DFT results

[PBEsol on HSE06 bands with spin–orbit coupling] wurtzite BeS (P63mc), -0.75% equibiaxial strain in (11-20): hole mobility at 300 K (mean over directions) = 200.5 cm²/(V s), hole mobility at 300 K (in the strained plane, on average) = 230.2 cm²/(V s), hole mobility at 300 K (normal to the strained plane) = 141.3 cm²/(V s)
[HSE12s] SrInClBr2 (P21/m), -1.2% biaxial strain in the (001) plane: calculated smallest direct gap = 3.622 eV
[r2SCAN meta-GGA] CoNi2Cd3 (P4/mmm): density of states within about 0.2 eV of the Fermi level = 0.584 states/eV per atom
[DFT (PBEsol)] HfTiB4 (Immm): phonon-limited resistivity at 300 K = 5.8 μΩ cm
[HISS] W2TiSiC4 (P3m1) (remark: without LO-TO splitting): highest zone-center phonon = 779 cm⁻¹
[rVV10] Si2Sb2TeSe5 (P1), at 1 GPa: lowest optical phonon at the zone centre (negative if imaginary) = 37.67 cm⁻¹
[r2SCAN meta-GGA] cesium technetium fluoride CsTcF6 (Fm-3m): formation energy = -2.45 eV per atom
[SCAN+rVV10] Pd2Al3Sn (Pn-3m): density of states within about 0.4 eV of the Fermi level = 0.335 states/eV per atom
[PET-OMAD-S (machine-learned potential)] rubidium magnesium bismuth chloride RbMgBiCl6 (P312): lowest optical phonon at the zone centre (negative if imaginary) = 29.94 cm⁻¹
[DFT (PBEsol)] barium telluride BaTe (P63/mmc): volume = 41.5 Å³ per atom; vs observed: BaTe (Fm-3m): volume 42.62 Å³/atom (diffraction)
[HSE06 hybrid DFT] VFeSb (F-43m), at 2.5 GPa: lowest optical phonon at the zone centre (negative if imaginary) = 232.8 cm⁻¹
[DFT (PBEsol)] rubidium lead zinc sulfide Rb2PbZn2S4 (C2/m): mean electronic relative permittivity = 5.624, long-wavelength refractive index (mean over directions) = 2.372
[HSE06 hybrid DFT] Na2Li2SSe (P4mm): calculated smallest direct gap = 3.730 eV
[r2SCAN meta-GGA] YAgO2 (P63/mmc): lowest optical phonon at the zone centre (negative if imaginary) = 28.91 cm⁻¹, mean electronic relative permittivity = 4.600, long-wavelength refractive index (mean over directions) = 2.145, birefringence (extraordinary less ordinary index) = -0.058
[DFT (PBEsol)] Cs2SeN2 (R-3m): electron effective mass = 0.99 electron masses
[PET-OMat-S (machine-learned potential)] Ga2BP3 (P3m1), -2.4% uniaxial strain along [0001]: volume = 17.4 Å³ per atom
[r2SCAN+rVV10] lanthanum yttrium oxide LaYO3 (Imma): calculated smallest direct gap = 4.325 eV
[r2SCAN meta-GGA] scandium gallium aluminum nitride Sc2GaAlN4 (I-4), +2.4% biaxial strain parallel to (001), zero out-of-plane strain: calculated smallest direct gap = 3.327 eV
[DFT (PBEsol)] hafnium vanadium silicide HfVSi (P4/nmm): calculated band gap = 0.00 eV
[DFT (PBEsol)] double perovskite Ba2ZnMoO6: volume = 13.1 Å³ per atom
[HSE06 hybrid DFT] Ca3Ga3Ge2SbO14 (P321), same cell size and shape as Sr3Ga3Ge2SbO14: calculated smallest direct gap = 4.864 eV
[MACE-MPA-0 (machine-learned potential)] LaIrSb (I41md) (remark: without LO-TO splitting): highest zone-center phonon = 179 cm⁻¹
[SevenNet-0 (machine-learned potential)] CsRbLa2O4 (P-6m2): bulk modulus = 62 GPa
[rev-vdW-DF2] AuCd2InS4 (I-42m): volume = 25.3 Å³ per atom
[TM] Ta-Nb-Ru-Pt compound Ta2NbRu6Pt3 (C2/m), at a pressure of 8 GPa: volume = 14.3 Å³ per atom
[DFT (PBEsol)] Al2SiTe (I-42d) (remark: doubtful): mean electronic relative permittivity = 11.29, long-wavelength refractive index (mean over directions) = 3.360
[r2SCAN0] Ta-Mn-Co-Al compound TaMnCoAl (F-43m), at a pressure of 1.5 GPa: calculated band gap = 2.43 eV
[TM] La-Cu-Ga compound LaCu2Ga3 (P6/mmm): calculated band gap = 0.00 eV
[DFT (PBEsol)] copper cadmium vanadium oxide CuCdVO4 (Cmcm): formation energy = -1.62 eV per atom
[r2SCAN meta-GGA] NiAgAl4 (P4/mmm): volume = 16.7 Å³ per atom
[r2SCAN meta-GGA] CdHg4SSeTe3 (Cm): volume = 32.0 Å³ per atom
[r2SCAN meta-GGA] barium bismuth iodide Ba2BiI (R-3m) (remark: without LO-TO splitting): highest zone-center phonon = 103 cm⁻¹